Computed values

In4 Si1 Te4 (#205) by r²SCAN+rVV10 → shear modulus 12 GPa, Young's modulus 33 GPa
Ni7 Pd5 (#12) by r2SCAN → shear modulus 66 GPa, Young's modulus 177 GPa
Ba1 Ir1 Te2 (#129) by PBEsol → shear modulus 17 GPa, Young's modulus 46 GPa
Al1 As2 Cs1 Li4 S1 (#72) by r²SCAN+rVV10 → shear modulus 27 GPa, Young's modulus 64 GPa
Ti2TaMoC4 (I-4m2) by r2SCAN → shear modulus 224 GPa, Young's modulus 540 GPa
Be1 Co2 W1 (#225) by r2SCAN → shear modulus 107 GPa, Young's modulus 280 GPa
Mg2RhPd (Fm-3m) by r2SCAN → shear modulus 62 GPa, Young's modulus 159 GPa
Al3 Li1 Na1 Sb1 Te4 (#1) by r²SCAN+rVV10 → shear modulus 13 GPa, Young's modulus 35 GPa
Ca3 Ge1 S2 Se2 (#9) by r2SCAN → shear modulus 31 GPa, Young's modulus 75 GPa
hafnon (hafnium orthosilicate) by r2SCAN → shear modulus 114 GPa, Young's modulus 296 GPa; vs experimental value: Young's modulus 297 GPa (powder, nanoindentation)
alpha-MnC2O4·2H2O by r²SCAN+U+rVV10 → shear modulus 15 GPa, Young's modulus 38 GPa
Ca3 Cl13 K1 Pb3 (#146) by r2SCAN → shear modulus 8 GPa, Young's modulus 21 GPa
RhIrPt (Cmcm) by r2SCAN → shear modulus 146 GPa, Young's modulus 377 GPa
tin(IV) sulfide (#227) by r²SCAN+rVV10 → shear modulus 31 GPa, Young's modulus 76 GPa
Hf3 Li2 N4 (#194) by r2SCAN → shear modulus 156 GPa, Young's modulus 366 GPa
Be4 O7 Pb1 Ti1 (#186) by r2SCAN → shear modulus 129 GPa, Young's modulus 321 GPa